DFT results

| Crystal | Space group | System | measured | Method | Cell volume per atom [Å^3/atom] |
|---|---|---|---|---|---|
| RbPbI2Br | Pmmm, No. 47 | structure relaxed from Pmmm at 1.5 GPa | - | PET-OMat-S (machine-learned potential) | 42.4 |
| Sc6Se2Te7 | C2/m, No. 12 | - | - | r²SCAN+D3(BJ) | 28.9 |
| rhombohedral perovskite CsGeCl3 | - | - | - | GGA-PBE | 33.7 |
| TiSi | Cmmm | - | - | GGA-PBEsol | 14.1 |
| ordered Si0.125Ge0.875 | Amm2, No. 38 | - | - | PET-MAD-S 1.6 (machine-learned potential) | 22.5 |
| Cs2InSbBr6 | Fm-3m | - | - | r²SCAN | 39.8 |
| PbSe | Pm-3m, No. 221 | - | PbSe (Fm-3m): volume 28.67 Å³/atom (298 K, diffraction) | vdW-DF-cx | 26.4 |
| ScAlO3 | R3c, No. 161 | -0.8% (0001) biaxial strain | unstrained ScAlO3 (Pnma): volume 9.30 Å³/atom (283 K, diffraction) | GGA-PBEsol | 9.7 |
| ordered PbHf0.5Ti0.5O3 | P4mm, No. 99 | -1% (001) biaxial strain | - | GGA-PBE | 13.9 |
| CoNi3Si8 | C2/m, No. 12 | under uniaxial strain of +1% in the [010] direction | - | GGA-PBEsol | 12.8 |
| KLiSbNbO6 | R3, No. 146 | - | - | GGA-PBE | 12.3 |
| TaWS4 | P-6m2, No. 187 | +3% (0001) biaxial strain | - | r²SCAN+D3(BJ) | 19.7 |
| NbPF | Cmmm, No. 65 | - | - | PW91 | 16.6 |
| ordered Hf0.5Zr0.5N | Pmmn, No. 59 | - | - | GGA-PBEsol | 11.6 |
| Ni15Al4Ge | P4/mmm, No. 123 | - | - | GGA-PBE | 11.3 |
| h-MgO | P6_3/mmc, No. 194 | under uniaxial strain of +0.75% in the [0001] direction | unstrained MgO (Fm-3m): volume 9.28 Å³/atom (77 K, diffraction) | GGA-PBE | 11.4 |
| L12 TaRh3 | Pm-3m | - | volume 14.38 Å³/atom (diffraction) | GGA-PBEsol | 14.2 |
| HfZr4V2N7 | Cm, No. 8 | - | - | GGA-PBEsol | 10.9 |
| PbGe | F-43m | - | - | PET-OMAD-S (machine-learned potential) | 31.6 |
| CdHg4S5 | I-4m2 | - | - | Stillinger-Weber (force field) | 25.1 |
| InSnTe2 | P4/mmm, No. 123 | -0.5% (001) biaxial strain | - | MACE-MPA-0 (machine-learned potential) | 31.8 |
| ordered In0.5Al0.5N | P3m1, No. 156 | - | - | PET-OMat-S (machine-learned potential) | 13.2 |
| Ga2PAs | Pm | Pm order with 44% unlike pairs | - | SevenNet-l3i5 (machine-learned potential) | 22.1 |
| Si2Ge5C | P3m1, No. 156 | - | - | GGA-PBE | 20.1 |